Calculated properties

Rb3Mg2PaSe6 (C2/m, No. 12) was studied in r²SCAN+rVV10, where its V/N equals 28.4 Å³ per atom. rhombohedral tungsten disulfide was studied in r²SCAN+rVV10, where its tungsten electric field gradient (Vzz) equals -17.5 ×10²¹ V/m² and its asymmetry parameter of the electric field gradient at W equals 0.00. BaP3 (C2/m, No. 12) was studied in DFT-r2SCAN, where its V/N equals 24.8 Å³ per atom. Within DFT-r2SCAN, SrZnSi2 (Cmcm, No. 63) is found to have an interband imaginary permittivity ε″ at 0.5 eV of 28, an interband imaginary permittivity ε″ at 0.75 eV of 21, an interband imaginary permittivity ε″ at 1 eV of 20, an interband imaginary permittivity ε″ at 1.25 eV of 15, an interband imaginary permittivity ε″ at 1.5 eV of 15 and an interband imaginary permittivity ε″ at 2 eV of 13. C20H36NiS8 (P-1, No. 2) was studied in r²SCAN+rVV10, where its energy separation ΔE to the next valence band equals 0.72 eV. K4Cu3F10 (I4/mmm, No. 139) was studied in r²SCAN+U, where its energy above hull (E_hull) equals 21 meV per atom and its D_calc equals 3.75 g cm⁻³. Within DFT-r2SCAN, Na6FeS4 (P63mc) is found to have a mn* parallel to the (001) plane of 18 m_e and an electron mass parallel to the c-axis of 7.3 m_e. KGaZrCl6 (P42nm, No. 102) was studied in DFT-HSE06, where its theoretical minimum direct energy gap equals 3.67 eV and its theoretical band gap in the presence of spin-orbit coupling equals 3.62 eV. Within DFT-r2SCAN, Pd7Ge (Fm-3m, No. 225) is found to have an interband imaginary permittivity ε″ at 0.5 eV of 107, an interband imaginary permittivity ε″ at 0.75 eV of 76, an interband imaginary permittivity ε″ at 1 eV of 55, an interband imaginary permittivity ε″ at 1.25 eV of 52, an interband imaginary permittivity ε″ at 1.5 eV of 35 and an interband imaginary permittivity ε″ at 2 eV of 24. Cu2NiF6 (C2/m, No. 12) was studied in r²SCAN+U, where its CBM effective mass equals 3.20 m_e. LaIr2Ge2 (P4/nmm, No. 129) was studied in DFT-r2SCAN, where its V/N equals 18.7 Å³ per atom. Within r²SCAN+rVV10, (H3O)C2O2Cl2F·5H2O (P-1) is found to have an electron m* at 8° relative to the c axis of 3.6 m_e, an electron effective mass m* along a direction tilted 21° from the reciprocal axis a* of 11 m_e and an effective electron mass at 6° to the b* axis of 32 m_e. Within r²SCAN+U, CuHg(SeO3)2 (P21/c, No. 14) is found to have a V/N of 14.8 Å³ per atom. In experiments on CuHg(SeO3)2 (P21/c), the volume is 14.51 Å³/atom (293 K, diffraction). Hf3TiS8 (R-3m) was studied in r²SCAN+rVV10, where its m*_DOS (electrons) equals 1.4 m_e, its 300 K effective density of conduction-band states NC equals 4.3e+19 cm^-3, its energy of the next conduction band above the lowest one equals 0.00 eV, its valence-band hole effective mass equals 0.73 m_e, its density-of-states mass md* for holes equals 3.3 m_e and its effective density of states in the valence band at 300 K equals 1.5e+20 cm^-3. Iridium-193 Mössbauer spectra of Fe3Rh3Ir2 (Pmmm, No. 47) was studied in DFT-r2SCAN, where its isomeric shift of iridium referred to Ir metal equals 0.69 mm/s. NiRh2Se4 (C2/m) was studied in DFT-r2SCAN, where its K0 equals 79 GPa. Within DFT-r2SCAN, GaV4Te4Se4 (F-43m, No. 216) is found to have an asymmetry parameter of the electric field gradient at Te of 0.00, a selenium electric field gradient (Vzz) of -9.05 ×10²¹ V/m² and an asymmetry parameter of the electric field gradient at Se of 0.00. Within DFT-r2SCAN, Ti6InSn (Amm2, No. 38) is found to have a highest spin moment in any atom-centred sphere of 1.02 μB. Within DFT-r2SCAN, RhIrCu (P4/nmm, No. 129) is found to have an unscreened Drude plasma frequency ħω_p of 6.75 eV, a smallest principal Drude plasma energy ħω_p of 5.49 eV, a −ε1/ε2 at 633 nm of 0.78, a solar absorptance of an opaque sample of 22 %, a light transmittance τv of a 10 nm layer of 12 % and an energy width ΔE of the hyperbolic window of 0.00 eV. Cr2W3O12 (R-3, No. 148) was studied in r²SCAN+U, where its Bader partial charge averaged over Cr sites equals 2.02 e, its Bader partial charge averaged over W sites equals 3.06 e and its Bader partial charge averaged over O sites equals -1.10 e. SrUO4 (R-3m) was studied in DFT-r2SCAN, where its B/G ratio equals 2.65, its P-wave velocity VP equals 5.30 km s⁻¹, its shear wave velocity equals 2.65 km s⁻¹, its average sound speed v_avg equals 2.98 km s⁻¹, its Debye temperature TD equals 370 K and its minimum lattice thermal conductivity equals 1.0 W/m·K. La2IrGa (P21/m) was studied in DFT-r2SCAN, where its total DOS at the Fermi energy calculated with SOC equals 0.80 per eV per atom. Pb2ZrTiO6 (Cc) was studied in DFT-r2SCAN, where its V/N equals 13.7 Å³ per atom. C19H18ClNO (P-1, No. 2) was studied in r²SCAN+rVV10, where its E_f equals -0.11 eV per atom.